pyrite-type PdF₂
functional: r²SCAN0
computed band gap: 4.67 eV

platinum germanide Pt₇Ge [I4mm, No. 107], (3 2 1)-oriented surface
functional: r²SCAN
surface energy: 1.68 J/m2

scheelite-type ScVO₄ [I4₁/a, No. 88]
functional: HSE06
volume: 10.4 Å³/atom
measured: ScVO4 (I41/amd): volume 11.79 Å³/atom (296 K, diffraction)

zirconium niobium carbide Zr₂NbC₃ [P6₃/mmc, No. 194]
functional: r²SCAN
magnetic moment: 0.00 μB/atom

CoRu7 [P-6m2]
functional: r²SCAN
computed band gap: 0.00 eV

hexagonal NbSi₂, dilute Os impurity
functional: r²SCAN
heat of solution of Os on Nb's site: -0.34 eV
heat of solution of Os on Nb's site at saturation: 1.10 eV
change of volume by one atom of Os on Nb's site: -6.6 Å³
binding energy of Os on Nb's site with a vacancy: 0.67 eV

MgRhIr₂AlGe [Pnma, No. 62]
functional: r²SCAN
density: 12.25 g/cm³
cohesive energy: 5.47 eV/atom
states at Fermi level: 0.303 per eV per atom

SrCo2F6 [Cm]
functional: r²SCAN
magnetic moment: 0.00 μB/atom

potassium thallium oxide KTlO₂ [R-3m, No. 166], (21-34)-oriented surface
functional: r²SCAN
surface energy: 0.59 J/m2

MgSi16O32 [P2/m]
functional: r²SCAN
bulk modulus: 20 GPa

diamond cubic Si [Fd-3m]
functional: r²SCAN+rVV10
density: 2.32 g/cm³
energy above competing phases: 0 meV/atom
cohesive energy: 4.82 eV/atom
measured: density 2.33 g/cm³ (diamond type), cohesive energy 4.68 eV per atom (diamond type, Born-Haber cycle)

Cs₆WO₄TeF₂ [F-43m, No. 216]
functional: G0W0@r²SCAN
computed band gap by G0W0: 3.92 eV

Zr3Ta2Ga3C [P63/mcm], (0001) surface
functional: PBEsol
surface energy: 2.44 J/m2

Cs₂Rb₂PdTe₂Cl₂ [Cmmm, No. 65], Hᵢ center
functional: the study of a defect (r²SCAN+rVV10, against HSE06's band edges)
defect's formation energy in mid-gap, under the growth that favours it: 1.81 eV

TlBi₁₅O₈F₃₂ [P1, No. 1]
functional: r²SCAN+rVV10
volume: 13.7 Å³/atom

Cu2InAlSe3S [P1]
functional: r²SCAN
electronic permittivity by r2SCAN: 8.06